With r²SCAN, we obtain for TmRu₂Ge₂ (space group I4/mmm, No. 139) an unscreened Drude ħω_p of 4.33 eV, a smallest principal value of unscreened ħω_p of 3.82 eV, an energy of the lowest-lying plasmon of 15.74 eV, an absorptance averaged over the solar spectrum in the opaque limit of 50 %, a luminous transmittance of a 10 nm thick film of 30 % and a hyperbolic window width of 0.00 eV. With HSE, we obtain for Nb2Se3 (space group C2/m) a calculated energy gap of 0.00 eV. When Nb2Se3 (P21/m) is measured, the band gap is 0 eV (a metal, no gap). Calculations on BaV₂TeO₈ (space group P2₁/c, No. 14) with r²SCAN yield an energy spacing of the two uppermost valence bands of 0.07 eV. With r²SCAN, we obtain for RuPtGa2 (space group P4/mmm) a ΔEf of -0.50 eV atom⁻¹. Calculations on NiMn(PO₄)₂ (space group R3, No. 146) with r2SCAN+U shifted to the HSE06 gap yield a calculated offset of the absorption onset above the band gap of 0.17 eV, a threshold energy for direct absorption of 10 per micrometer of 2.84 eV, a coefficient of direct absorption for 589 nm light of 0.00 per μm and a η_max of an ideal 0.5 μm thick solar cell (direct transitions only) of 11.9 %. With r2SCAN shifted to the HSE06 gap, we obtain for indium antimonate (InSbO₄) (space group I4₁md, No. 109) a refractive index at 589 nm (E ⊥ c) of 2.01 and an index of refraction along c at a wavelength of 589 nm of 2.07. With r2SCAN+rVV10, we obtain for Tl₃Ce₃InS₈ (space group R3̄m, No. 166) an absolute value of the spin moment μS at the Ce site (SOC included) of 0.70 μ_B and a net spin magnetic moment including spin–orbit interaction of 0.66 μB per formula unit. With r2SCAN+rVV10 shifted to the HSE06 gap, we obtain for C₁₂H₁₀Br₃N₂Sb (space group P1̄, No. 2) a n(0) of 2.04, an ion-clamped dielectric constant of 4.17, a RI at 589 nm of 2.19, a birefringence Δn at long wavelengths of 0.371, a Δn at 589 nm of 0.516 and a threshold energy for direct absorption of 1 per micrometer of 2.55 eV. Calculations on Pd2Pt9Sb (space group P4/mmm) with r²SCAN yield a Pd 4d partial density of states at the Fermi level per eV per Pd atom of 1.52, a Pt 5d partial density of states at the Fermi level per eV per Pt atom of 1.26, a Sb 5s partial density of states at the Fermi level per eV per Sb atom of 0.16 and a Sb 5p partial density of states at the Fermi level per eV per Sb atom of 0.17. Calculations on Ba₇Sr₂ (space group P3̄1m, No. 162) with r²SCAN yield a number of interstitial electrons per formula unit of 0.12. Calculations on MnAl₂I₆Br₂ (space group C2/m, No. 12) with r2SCAN+U+rVV10 yield a Néel transition temperature of 2.8 K, a mean-field estimate of the ordering temperature of 3.9 K, a paramagnetic Curie temperature θp of -3.9 K, a magnon bandwidth W of 0.40 meV, a highest magnon speed of 0.33 km s⁻¹ and a velocity of the slowest spin waves of 0.23 km s⁻¹. With r2SCAN+U, we obtain for KPb₂PuBr₈ (space group P2/m, No. 10) an average QTAIM charge of K of 0.85 e, an average QTAIM charge of Pb of 1.24 e, an average QTAIM charge of Pu of 1.96 e and an average QTAIM charge of Br of -0.66 e. With r²SCAN, we obtain for Zr₂Ti₃Ge₄ (space group P2₁/c, No. 14) an average QTAIM charge of Zr of 1.38 e, an average QTAIM charge of Ti of 1.19 e and an average QTAIM charge of Ge of -1.59 e. Calculations on C₁₂H₁₄O₂ (space group P1̄, No. 2) with r2SCAN + spin-orbit coupling yield a valence-band spin splitting of 0.00 meV, a spin-splitting parameter α of the valence band of 0.00 eV Å, a conduction-electron spin splitting of 0.00 meV and a conduction-band spin-splitting constant α of 0.00 eV Å. With r²SCAN, we obtain for Y16Mg3Pd4Al (space group R3m) a ħω_p of 1.22 eV, an rms electron group velocity at EF of 1.32 ×10⁵ m/s, a product of electrical resistivity ρ and carrier mean free path λ of 49.2 ×10⁻¹⁶ Ω m², an ωp,min of 1.17 eV, a largest principal value of ωp of 1.25 eV and a product of resistivity and electron mean free path along the most favourable axis of 47.4 ×10⁻¹⁶ Ω m². With r²SCAN, we obtain for FeNiPt₂ (space group I4/mmm, No. 139) a ΔEf of -0.29 eV atom⁻¹.